{"formula": "α-cesium chloride", "sg": "Pm3̄m", "case": "ε_biax = +0.75% in the (111) plane", "xc": "DFT-PBE", "theoretical minimum vertical band gap [eV]": 4.993, "experiment": "unstrained CsCl (Pm-3m): band gap 8.3 eV"}
{"formula": "ZnCd₃SSe₃", "sg": "Pm", "xc": "DFT-PBE", "mean atomic volume [Å³/atom]": 27}
{"formula": "V₂ZrNbSi₄", "sg": "Pmm2", "xc": "DFT-r2SCAN", "ρ [g cm⁻³]": 5.462, "nearest-neighbor distance averaged over all atoms [angstrom]": 2.515, "lattice constant a [angstrom]": 3.548, "cell parameter along the b axis [angstrom]": 7.199, "unit-cell parameter c [angstrom]": 4.741, "mean Nb-site bond distance (CN = 12) [angstrom]": 2.833}
{"formula": "AlGaSb₂", "sg": "P3m1", "case": "ε_biax = +2% in the (112̄0) plane", "xc": "DFT-PBEsol", "lowest Γ-point phonon frequency excluding acoustic modes (imaginary reported as negative) [1/cm]": 43.86}
{"formula": "Al₂CoIr", "sg": "P2₁", "xc": "DFT-PBEsol", "near-Fermi-level density of states (DOS, window half-width ≈ 0.2 eV) [states/eV per atom]": 0.625}
{"formula": "Zn₅CdSTe₅", "sg": "P3m1", "xc": "rev-vdW-DF2", "remark": "doubtful: the gap is so narrow that the bands may be crossed or inverted", "theoretical bandgap energy [eV]": 0.1}
{"formula": "matlockite-type BaFCl", "sg": "P4/nmm", "case": "at 1 gigapascals", "xc": "rSCAN", "theoretical minimum vertical band gap [eV]": 5.932}
{"formula": "PdPtV₆", "sg": "P4/mmm", "xc": "DFT-r2SCAN", "formation energy per atom [eV per atom]": -0.2}
{"formula": "Al₂Ga₃InN₆", "sg": "Pm", "case": "uniaxial strain ∥ [010]: +2%", "xc": "DFT-PBEsol", "strain-induced change in total energy [meV per atom]": 3.543, "uniaxial stress (+ tensile, − compressive) [GPa]": 4.884}
{"formula": "cubic perovskite cesium germanium bromide", "xc": "DFT (LDA)", "theoretical minimum vertical band gap [eV]": 0.161}
{"formula": "Cd₂Pt₂MnCr", "sg": "Pm", "xc": "optB88-vdW", "near-Fermi-level density of states (DOS, window half-width ≈ 0.4 eV) [states/eV per atom]": 0.563, "maximum local spin moment [Bohr magnetons]": 3.908}
{"formula": "AgMgP", "sg": "Pnma", "case": "ε_biax = +1.5% in the (001) plane", "xc": "CHGNet 0.3.0+D3(BJ) (machine-learned potential)", "lowest Γ-point phonon frequency excluding acoustic modes (imaginary reported as negative) [1/cm]": 51.33}
{"formula": "tungsten diselenide", "case": "2D form", "xc": "DFT-PBE", "VBM depth below vacuum [eV]": 5.1}
{"formula": "magnesium orthosilicate", "sg": "P3̄m1", "case": "+3% biaxial strain parallel to (101̄0), zero out-of-plane strain", "xc": "rigid-ion Morse (force field)", "remark": "without LO-TO splitting", "highest-frequency Γ mode without LO–TO splitting [1/cm]": 865, "experiment": "unstrained Mg2SiO4 (Fd-3m): highest zone-centre phonon 834 cm⁻¹ (Raman)"}
{"formula": "HZO", "sg": "Pmmn", "xc": "DFT (LDA)", "remark": "doubtful", "orientationally averaged effective hole mass (harmonic average) [m₀]": 1.152}
{"formula": "Al₃GaIn₂As₆", "sg": "Cm", "xc": "HSE06@PBE", "theoretical minimum vertical band gap [eV]": 1.151}
{"formula": "Ag2HgSn", "sg": "F-43m", "xc": "revTPSS", "mean atomic volume [Å³/atom]": 20}
{"formula": "CrMnC₂", "sg": "Amm2", "xc": "PW91", "near-Fermi-level density of states (DOS, window half-width ≈ 0.2 eV) [states/eV per atom]": 0.468, "⟨vF⟩ [10⁵ m/s]": 3.659}
{"formula": "V₂Ni", "sg": "Fm3̄m", "xc": "SevenNet-0 (machine-learned potential)", "lowest Γ-point phonon frequency excluding acoustic modes (imaginary reported as negative) [1/cm]": 175.7}
{"formula": "palladium diselenide", "sg": "Pa3̄", "case": "cubic FeS2 (pyrite) type input geometry", "xc": "rVV10", "formation energy per atom [eV per atom]": -0.2}
{"formula": "In2AlSb3", "sg": "P3m1", "xc": "DFT-r2SCAN", "mean atomic volume [Å³/atom]": 33}
{"formula": "NiPtFeMn", "sg": "Pmmm", "case": "ε_biax = +2% in the (100) plane", "xc": "DFT-r2SCAN", "remark": "not the ground state", "near-Fermi-level density of states (DOS, window half-width ≈ 0.2 eV) [states/eV per atom]": 0.786, "spin polarization around the Fermi energy [%]": -53.85, "maximum local spin moment [Bohr magnetons]": 3.596}
{"formula": "Ti5RhAl10", "sg": "P4mm", "xc": "TPSS", "remark": "doubtful: it includes the strain energy of another functional's geometry", "formation energy per atom [eV per atom]": -0.5}
{"formula": "Al₂PtRh", "sg": "P4/mmm", "xc": "DFT-PBEsol", "near-Fermi-level density of states (DOS, window half-width ≈ 0.2 eV) [states/eV per atom]": 0.400, "⟨vF⟩ [10⁵ m/s]": 5.910}
{"formula": "rutile titanium dioxide", "sg": "P4₂/mnm", "case": "uniaxial strain ∥ [001]: -2.4%", "xc": "DFT-PBE", "remark": "without LO-TO splitting", "highest-frequency Γ mode without LO–TO splitting [1/cm]": 774, "experiment": "unstrained TiO2 (rutile, P42/mnm): highest zone-centre phonon 826 cm⁻¹ (Raman)"}
{"formula": "Ti₂YbLaO₆", "sg": "P4/mmm", "xc": "DFT-PBE", "near-Fermi-level density of states (DOS, window half-width ≈ 0.2 eV) [states/eV per atom]": 0.261}
{"formula": "NbSiC₂", "sg": "P6₃mc", "case": "uniaxial strain ∥ [112̄0]: -2.4%", "xc": "DFT-PBE", "theoretical bandgap energy [eV]": 0.0}
{"formula": "CdZnSSe", "sg": "P3m1", "case": "-3% biaxial strain in the (0001) plane, other dimensions held", "xc": "HSE06@PBE", "theoretical minimum vertical band gap [eV]": 1.309, "experiment": "Cd0.5Zn0.5S0.5Se0.5 (wurtzite, P63mc): band gap 2.45 eV (film, 300 K, optical transmission)"}
{"formula": "AlGa₂P₂Sb", "sg": "Imm2", "case": "ε_biax = -2.25% in the (001) plane", "xc": "HSE06+D3(BJ)", "theoretical bandgap energy [eV]": 1.4}
{"formula": "Ta3Co8Al", "sg": "C2/m", "xc": "EAM (force field)", "remark": "without LO-TO splitting", "highest-frequency Γ mode without LO–TO splitting [1/cm]": 371}
{"formula": "Al₂LuLaO₆", "sg": "R32", "xc": "DFT-PBE", "theoretical minimum vertical band gap [eV]": 4.961}
{"formula": "gallium antimonide-I", "xc": "RPBE+D3", "mean atomic volume [Å³/atom]": 30}